Calculations on PbSnMgTe₃ (Imm2) with MACE-MPA-0 (machine-learned potential) yield a volume of 31.8 Å³/atom. Calculations on C₅H₆N₂O₅ (P1̄) with HSE06+D3 yield a volume of 9.1 Å³/atom. When C5H6N2O5 (P-1) is measured, the volume is 9.51 Å³/atom (298 K, diffraction). With r²SCAN, we obtain for PdNi₃ (I4/mmm) a volume of 11.7 Å³/atom. With SevenNet-0 (machine-learned potential), we obtain for mercury sulfide (P3m1) a volume of 27.1 Å³/atom. Measurements on HgS (F-43m) find a volume of 25.05 Å³/atom (diffraction). With HSE06, we obtain for Mg₂SnS₄ (I4̄2m) (+3.6% biaxial strain in the (100) plane) a volume of 26.2 Å³/atom. Calculations on eta-AuSn4 (Ccce) (+1% uniaxial strain along [010]) with PET-MAD-S 1.6 (machine-learned potential) yield a volume of 25.7 Å³/atom. In experiments on unstrained AuSn4 (Aea2), the volume is 24.84 Å³/atom (diffraction). With MACE-MPA-0 (machine-learned potential), we obtain for Cu₂InAlO₄ (P2/m) (at 3 GPa) a volume of 12.0 Å³/atom. Calculations on C₄Cl₆ (C2/m) (at 6 GPa) with rVV10 yield a volume of 17.1 Å³/atom.